PBE0@PBE gives cubic strontium fluoride (space group No. 225) a calculated lowest direct band-gap energy E_dir of 9.999 eV.

DFT-PBE gives reidite (zirconium silicate) a calculated lowest direct band-gap energy E_dir of 4.421 eV.

Experiment gives bulk GaAs (F-43m) a band gap of 1.43 eV (bulk). DFT-PBE gives the (110) surface of zinc-blende gallium arsenide (film 8.2 angstroms in thickness) a calculated lowest direct band-gap energy E_dir of 1.144 eV.

Experiment gives bulk GaN (P63mc) a band gap of 3.34 eV. DFT (LDA) gives the (101̄0) surface of wurtzite gallium nitride (space group No. 186) (film 8.3 angstroms in thickness) a calculated lowest direct band-gap energy E_dir of 1.651 eV.

revPBE gives AlGa₂AsSb₂ (space group No. 44) (remark: doubtful: the gap is so narrow that the bands may be crossed or inverted) a calculated lowest direct band-gap energy E_dir of 0.028 eV.

When bulk PbO (P4/nmm) is measured, the smallest direct gap is 2.84 eV (300 K, optical absorption). PBE0@PBE gives a sheet of α-lead(II) oxide (2-layer) a calculated lowest direct band-gap energy E_dir of 3.906 eV.

HSE06+D3(BJ) predicts that the (100) surface of niobium sulfide Nb₂S₅ (space group No. 5) (film 15.6 angstroms in thickness) has a calculated lowest direct band-gap energy E_dir of 1.337 eV.

HSE06@PBE predicts that the (101̄0) surface of sodium lithium fluoride Na₂LiF₃ (space group No. 164) (film 5.5 angstroms in thickness) has a calculated lowest direct band-gap energy E_dir of 7.873 eV.

In experiments on bulk GaP (F-43m), the smallest direct gap is 2.9 eV (extrapolated to 0 K, photoconductivity). WC predicts that the (110) surface of zinc-blende GaP (space group F-43m) (9.7 Å film) has a calculated lowest direct band-gap energy E_dir of 1.638 eV.

Experiment gives BN (hexagonal (layered), P63/mmc) a smallest direct gap of 6.42 eV (film, 300 K, photocurrent excitation spectroscopy). HSE06@PBE gives r-boron nitride (space group No. 160) a calculated lowest direct band-gap energy E_dir of 6.153 eV.

optB88-vdW gives BiSbS₃ (space group No. 11) a calculated lowest direct band-gap energy E_dir of 0.538 eV.

HSE06@PBE predicts that a sheet of HfSSe (space group No. 11) (2-layer) has a calculated lowest direct band-gap energy E_dir of 1.679 eV.

In experiments on bulk Si (Fd-3m), the smallest direct gap is 3.5 eV (approximate value). DFT-HSE06 predicts that the (112̄0) surface of hexagonal diamond silicon (film thickness: 3.8 Å, termination: H) has a calculated lowest direct band-gap energy E_dir of 4.006 eV.

When Al0.5In0.5N (alloy, wurtzite, P63mc) is measured, the optical gap is 2.56 eV (film, sputtered on sapphire, degenerate n-type 10^20-10^21 cm-3, Burstein-Moss shifted). DFT-PBE predicts that the (112̄0) surface of indium aluminum nitride InAlN₂ (space group No. 156) (film 8.3 angstroms in thickness) has a calculated lowest direct band-gap energy E_dir of 0.906 eV.

HSE06@PBE gives PtSnS₂Se₂ (space group No. 6) a calculated lowest direct band-gap energy E_dir of 1.013 eV.

Experiment gives bulk SrTiO3 (perovskite, I4/mcm) a band gap of 3.26 eV (single crystal, 3 K, optical absorption). HSE03 gives the (100) surface of tetragonal STO (film 8.3 angstroms in thickness) a calculated lowest direct band-gap energy E_dir of 3.644 eV.

HSE06@PBE gives the (101̄1) surface of rubidium monoxide (space group No. 166) (film 18.2 angstroms in thickness) a calculated lowest direct band-gap energy E_dir of 1.584 eV.

DFT (LDA) predicts that Mg3NP (space group Pnma) has a calculated lowest direct band-gap energy E_dir of 1.562 eV.

As measured, bulk ZnGeP2 (I-42d) has a smallest direct gap of 2.39 eV (300 K, reflectance spectra). DFT-PBE gives the (110) surface of chalcopyrite zinc germanium phosphide (film 7.8 angstroms in thickness) a calculated lowest direct band-gap energy E_dir of 1.103 eV.

Experimentally, InSe (R3m) has a smallest direct gap of 1.35 eV (rhombohedral). PBE+D3(BJ) predicts that gamma-InSe (space group R3m) has a calculated lowest direct band-gap energy E_dir of 0.287 eV.

HSE06@PBE predicts that Zn4Se2TeS (space group I-42m) has a calculated lowest direct band-gap energy E_dir of 2.284 eV.

Measurements on GeSe (Pnma) find a smallest direct gap of 1.52 eV (nanostructure, 4 layers, diffuse reflectance). DFT-r2SCAN predicts that a sheet of α-germanium selenide (3-layer) has a calculated lowest direct band-gap energy E_dir of 1.172 eV.

DFT-HSE06 gives a sheet of α-gallium germanium telluride (2-layer) a calculated lowest direct band-gap energy E_dir of 1.212 eV.

DFT-r2SCAN predicts that the (0001) surface of SiGe (space group R-3m) (19.4 Å film, hydrogen-capped) has a calculated lowest direct band-gap energy E_dir of 1.207 eV.